| formula | symmetry | system | method | remark | result | lab value |
|---|---|---|---|---|---|---|
| Pt3S4Se4Zr | P2/m, no. 10 | - | HSE06@PBE | - | theoretical smallest direct gap 1.123 eV | - |
| Si3Sn | P3m1, no. 156 | -0.8% equibiaxial strain in (0001) | GFN1-xTB (tight binding) | - | energy relative to the unstrained cell 1.435 meV/atom; mean in-plane stress, positive in tension -1.211 GPa | - |
| L10 FeNi | P4/mmm, no. 123 | 15 GPa | EAM (force field) | - | volume 9.9 Å³/atom | FeNi (P4/mmm) at ambient pressure: volume = 11.49 Å³/atom (diffraction) |
| HfMoN2 | P-3m1, no. 164 | - | SevenNet-l3i5 (machine-learned potential) | - | elastic constant C44 91.20 GPa; Poisson's ratio (Hill average) 0.372; longitudinal speed of sound in a polycrystal 6.554 km/s; transverse speed of sound in a polycrystal 2.957 km/s; elastic Debye temperature 443.2 K | - |
| BiGe2SbTe5 | R3m, no. 160 | 6 GPa | optB88-vdW | doubtful: the gap is so narrow that the bands may be crossed or inverted | theoretical smallest direct gap 0.200 eV | - |
| MgO2Zn | Cmmm, no. 65 | Cmmm starting geometry, form 1 | SevenNet-0 (machine-learned potential) | - | shear modulus (Hill average) 34.43 GPa; Young's modulus (Hill average) 93.73 GPa | - |
| L10 PtZn | P4/mmm | -2% biaxial strain in the (001) plane | LDA | - | lowest optical phonon at the zone centre (negative if imaginary) 158.3 cm⁻¹ | - |
| AlInSb2 | P3m1, no. 156 | - | PBEsol | - | electron effective mass 0.04 m_e | - |
| Sb2RuFeO6 | C2/m | - | PBEsol | - | magnetic moment 0.46 μB/atom | - |
| AsGa2P | P3m1, no. 156 | -3% equibiaxial strain in (0001) | PBEsol | - | lowest optical phonon at the zone centre (negative if imaginary) 61.71 cm⁻¹ | - |
| Ge2NbSi6Ti2Zr | C222, no. 21 | -0.8% equibiaxial strain in (010) | PBEsol | - | volume 14.8 Å³/atom | - |
| GeO8Si2Sn | C2, no. 5 | - | PBE | - | formation energy -2.12 eV/atom | - |